Relaxed structures from a DFT study of Li on Ti's site in TiO2 (P42/mnm)

They can include metastable forms and reference structures, such as a clean host or a free molecule. Learned potentials proposed many of the starting structures, and made any amorphous part.

A periodic cell (LiO52Ti25, charge +1), relaxed in HSE06 with forces of up to 0.11 eV/Å left:
78
Lattice="9.1927 0 -2.9531 0 4.5963 -8.8593 4.5963 9.1927 0" pbc="T T T"
Ti 6.809 7.034 -10.339
O 10.092 8.211 -10.329
O 8.325 10.029 -10.325
Ti 11.495 11.508 -10.31
O 10.073 12.892 -10.319
O 8.244 5.568 -10.207
Ti 4.597 4.699 -8.872
O 10.602 6.012 -8.865
O 3.07 7.673 -8.862
Ti 4.581 9.297 -8.871
O 5.972 10.628 -8.893
O 7.832 12.352 -8.868
O 12.364 12.421 -8.879
Ti 9.331 4.509 -8.847
O 5.984 6.009 -8.842
O 7.78 7.791 -8.844
Ti 9.252 9.113 -8.785
O 10.587 10.577 -8.839
O 5.492 3.739 -7.39
O 3.666 5.491 -7.385
Ti 6.925 6.849 -7.369
O 5.466 8.296 -7.4
O 10.097 8.272 -7.351
O 8.307 10.038 -7.396
O 3.696 10.067 -7.372
O 12.885 10.133 -7.418
Ti 6.868 11.616 -7.432
Ti 11.394 11.557 -7.397
O 0.94 3.655 -7.266
O 8.289 5.498 -7.339
Ti 11.416 6.818 -7.236
Ti 2.464 7.025 -7.179
Ti 4.724 9.216 -5.96
O 3.241 3.179 -5.927
O 7.75 3.215 -5.921
Ti 4.589 4.557 -5.882
Ti 9.04 4.602 -5.882
O 5.991 6.02 -5.887
O 10.58 5.974 -5.884
O 7.767 7.793 -5.882
Ti 9.143 9.287 -5.897
O 6.039 10.566 -5.924
O 10.542 10.636 -5.925
O 3.234 7.815 -5.835
O 12.811 10.13 -4.551
Ti 2.272 2.277 -4.461
Ti 6.936 2.216 -4.405
O 10.064 3.61 -4.412
O 0.908 3.701 -4.413
O 5.479 3.754 -4.404
O 8.297 5.448 -4.393
O 3.688 5.494 -4.425
Ti 6.84 6.988 -4.446
O 5.489 8.318 -4.418
O 10.089 8.298 -4.43
O 8.308 10.082 -4.414
Ti 11.482 6.937 -4.333
O 1.403 1.447 -3.049
O 3.205 3.193 -2.985
Ti 9.295 4.526 -2.989
Ti 4.652 4.7 -2.991
Ti 9.239 9.142 -2.953
Ti 4.424 9.325 -3.04
O 6.018 1.394 -2.927
O 7.778 3.168 -2.922
O 10.567 5.947 -2.93
O 5.959 6.07 -2.889
O 12.31 7.71 -2.926
O 3.223 7.769 -2.917
O 7.801 7.778 -2.932
Li 13.432 9.167 -2.895
Ti 2.381 2.371 -1.624
O 3.756 0.928 -1.504
O 5.448 3.728 -1.464
O 3.659 5.462 -1.455
Ti 7.115 6.74 -1.465
O 5.74 8.735 -1.387
O 1.518 0.551 -0.661

A periodic cell (LiO52Ti25, charge +1, net moment 2 μB), relaxed in DD-RSH-CAM with forces of up to 0.10 eV/Å left:
78
Lattice="9.1927 0 -2.9531 0 4.5963 -8.8593 4.5963 9.1927 0" pbc="T T T"
Li 13.441 13.688 -11.645
Ti 7.008 6.842 -10.33
O 10.089 8.213 -10.324
O 8.335 10.024 -10.324
Ti 11.499 11.49 -10.302
O 10.076 12.9 -10.313
O 8.274 5.558 -10.192
Ti 9.231 4.62 -8.931
Ti 4.642 4.671 -8.886
O 3.049 7.635 -8.863
Ti 4.686 9.249 -8.916
O 5.996 10.629 -8.887
O 7.82 12.358 -8.866
O 5.977 6.018 -8.831
O 10.642 6.029 -8.82
O 7.772 7.799 -8.822
Ti 9.236 9.123 -8.766
O 10.582 10.573 -8.827
O 12.353 12.376 -8.847
O 5.479 3.736 -7.369
O 3.666 5.492 -7.376
Ti 6.907 6.875 -7.364
O 5.469 8.301 -7.402
O 8.321 10.047 -7.38
O 3.703 10.062 -7.386
O 12.898 10.108 -7.422
Ti 6.848 11.642 -7.415
Ti 11.405 11.557 -7.393
O 0.927 3.672 -7.25
O 8.281 5.497 -7.34
O 10.097 8.281 -7.342
Ti 11.422 6.831 -7.244
Ti 2.442 7.047 -7.177
Ti 4.682 9.268 -6.002
O 3.215 3.203 -5.913
O 7.757 3.2 -5.903
Ti 4.525 4.636 -5.909
Ti 9.082 4.573 -5.929
O 5.989 6.02 -5.881
O 10.589 5.983 -5.885
O 7.767 7.783 -5.878
Ti 9.139 9.287 -5.882
O 6.031 10.586 -5.928
O 10.567 10.623 -5.888
O 3.236 7.83 -5.844
Ti 2.213 2.348 -4.466
O 12.779 10.106 -4.522
Ti 6.754 2.405 -4.395
O 10.07 3.616 -4.418
O 0.888 3.717 -4.417
O 5.465 3.759 -4.411
O 8.302 5.449 -4.406
O 3.699 5.515 -4.405
Ti 6.911 6.911 -4.444
O 5.499 8.31 -4.431
O 10.078 8.294 -4.416
O 8.303 10.076 -4.411
Ti 11.455 6.932 -4.324
Ti 4.525 9.227 -3.147
O 6.009 1.406 -2.953
O 1.375 1.457 -3.041
O 3.194 3.192 -2.986
O 7.786 3.161 -2.961
Ti 9.291 4.515 -2.992
Ti 9.22 9.183 -2.964
Ti 4.643 4.713 -2.915
O 10.56 5.939 -2.93
O 5.979 6.066 -2.889
O 12.287 7.686 -2.92
O 3.231 7.813 -2.879
O 7.807 7.764 -2.932
Ti 2.391 2.351 -1.626
O 3.75 0.914 -1.498
O 5.464 3.738 -1.474
O 3.676 5.463 -1.455
Ti 7.137 6.744 -1.462
O 5.724 8.73 -1.413
O 1.474 0.539 -0.685
